Simulation summary

compound; space group; case; method; remark; E_form [eV atom⁻¹]; expt.
zabuyelite (Li2CO3); C2/c; -; vdW-DF3-opt2; -; -2.04; formation enthalpy -1215.9 kJ/mol, or -2.1003 eV/atom (298 K)
chalcopyrite As2GeZn; I-42d; -; PBE; -; -0.17; formation enthalpy -73.2 kJ/mol
NaCl-type BrNa; -; -; PBE; -; -1.58; formation enthalpy -1.87 eV/atom (cubic, 298 K)
tetragonal BiCuOSe; P4/nmm; -; vdW-DF3-opt2; -; -0.73; -
B1 CTh; -; -; RPBE; -; -0.28; formation enthalpy -126.4 kJ/mol (cubic, 298 K)
hexagonal Ba3MgO9Sb2; P6_3/mmc; -; PBEsol; -; -2.37; -
Cr2O3; R-3c; -; PBEsol; -; -2.02; formation enthalpy -1141 kJ/mol (trigonal)
orthorhombic FeKO2; Pbca; -; r2SCAN+D4; -; -1.82; formation enthalpy -691 kJ/mol (298 K, thermochemical tables)
C15 LaRu2; Fd-3m; -; MACE-MPA-0 (a learned potential that was trained on PBE), at its own relaxed structure and not DFT's; -; -0.13; -
zircon (O4SiZr); -; -; B3LYP; -; -3.41; formation enthalpy -3.496 eV/atom (298 K, NIST-JANAF thermochemical tables)
rhombohedral OTl2; R-3m; -; rev-vdW-DF2; -; -0.64; formation enthalpy -42 kcal/mol (298 K)
CdGeP2 chalcopyrite; -; -; revPBE; -; -0.12; formation enthalpy -97.2 kJ/mol
monoclinic Br2Hg3Se2; C2/m; -; PBE0; -; -0.49; -
monoclinic HI3O9Sr; P2_1/c; -; LDA; -; -1.17; -
tetragonal InLa4S9Sb; P4_12_12; -; LDA; -; -1.67; -
7M-Ca2O7Ta2; -; -; revPBE+D3; -; -3.00; -
orthorhombic C3Cr7; -; -; MS2; -; 0.08; formation enthalpy -149.2 kJ/mol (298 K, adiabatic oxygen combustion calorimetry)
CsCl-type AlPd; -; -; r2SCAN0; -; -1.07; AlPd (phase not stated): formation enthalpy -180 kJ/mol, or -0.95 eV/atom
cubic Br6Rb2Te; -; -; r2SCAN, corrected for spin-orbit coupling; -; -1.18; -
chalcopyrite AgFeSe2; I-42d; -; r2SCAN+rVV10; -; -0.28; -
klockmannite CuSe; -; -; AM05; -; -0.09; formation enthalpy -39.6 kJ/mol (at 298 K, by calorimetry)
double perovskite AlNbO6Sr2; -; -; PBE; -; -2.99; -
bertrandite (Be4H2O9Si2); -; -; SCAN; -; -2.71; -
tetragonal MnNi; P4/mmm; -; MS2; -; -0.22; -
NaCl-type BaS; -; -; rev-vdW-DF2; -; -2.24; formation enthalpy -443.5 kJ/mol (NaCl type, 298 K)
OsSe2; Pa-3; -; PET-OMat (a learned potential that was trained on PBE), at its own relaxed structure and not DFT's; -; -0.17; formation enthalpy -120.1 kJ/mol (298.15 K)
Cs2NaBiCl6; Fm-3m; -; HSE06; -; -1.71; -
K3Cr2P3S12; P21/c; -; revPBE; it relaxed far from the starting structure; -0.72; -
monoclinic Bi4CsTe6; C2/m; -; SCAN; -; -0.34; -
CoBr2; P-3m1; -; HSE06+D3; D3 may have made this false; -0.95; formation enthalpy -55.5 kcal/mol, or -0.802 eV/atom (298 K)
double perovskite Ca3O6W; -; structure from r2SCAN relaxation; RPA; -; -3.01; formation enthalpy -2933 kJ/mol (298 K)
hexagonal Ni5Pr; P6/mmm; -; PBE; -; -0.26; formation enthalpy -161 kJ/mol, or -0.278 eV/atom (298 K, aluminium solution calorimetry)